Computed values

Ge₇SSe₅Te (space group R3m, rhombohedral) by PET-OMat-S (machine-learned potential) (remark: without LO-TO splitting) → highest-frequency Γ mode without LO–TO splitting 246 1/cm
HIrSSe (space group R3m, rhombohedral) by GGA-PBEsol (remark: without LO-TO splitting) → highest-frequency Γ mode without LO–TO splitting 2097 1/cm
Co₂AlSi₂ (space group P3̄m1, trigonal) by r2SCAN meta-GGA (remark: without LO-TO splitting) → highest-frequency Γ mode without LO–TO splitting 441 1/cm
RbAgZnO₂ (space group I4mm, tetragonal) by SevenNet-l3i5 (machine-learned potential) (remark: without LO-TO splitting) → highest-frequency Γ mode without LO–TO splitting 770 1/cm
B2AsSb (space group P-4m2) by PET-OMAD-S (machine-learned potential) (remark: without LO-TO splitting) → highest-frequency Γ mode without LO–TO splitting 665 1/cm
Ni₈Sn (space group I4/mmm, tetragonal), (001) plane strained biaxially by -1.5% by GGA-PBEsol (remark: without LO-TO splitting) → highest-frequency Γ mode without LO–TO splitting 293 1/cm
Ta₂Nb₃Ge (space group R3̄m, rhombohedral) by MACE-MPA-0 (machine-learned potential) (remark: without LO-TO splitting) → highest-frequency Γ mode without LO–TO splitting 267 1/cm
selenium (Se) (space group Cmcm, orthorhombic) by DFT-LDA (remark: without LO-TO splitting) → highest-frequency Γ mode without LO–TO splitting 369 1/cm [observed: Se (trigonal, P3121): highest zone-centre phonon = 233 cm⁻¹ (vibrational spectroscopy)]
Ba₂TaSnO₆ (space group Fm3̄m, cubic) by GGA-PBEsol (remark: without LO-TO splitting) → highest-frequency Γ mode without LO–TO splitting 760 1/cm
AlSb (space group P63/mmc), +2% biaxial strain in the (0001) plane by HSE06 hybrid DFT (remark: without LO-TO splitting) → highest-frequency Γ mode without LO–TO splitting 317 1/cm [observed: unstrained AlSb (F-43m): highest zone-centre phonon = 319 cm⁻¹ (infrared reststrahlen reflectivity)]
MnCoSe₂ (space group P4̄m2, tetragonal) by r2SCAN+rVV10 (remark: doubtful: it relaxed to a cell whose proportions differ from the given one's by over 8%; without LO-TO splitting) → highest-frequency Γ mode without LO–TO splitting 251 1/cm
AgF₂H (space group P6₃/mmc, hexagonal), strained +1.5% in shear between [11̄00] and [0001] by r2SCAN meta-GGA (remark: without LO-TO splitting) → highest-frequency Γ mode without LO–TO splitting 2022 1/cm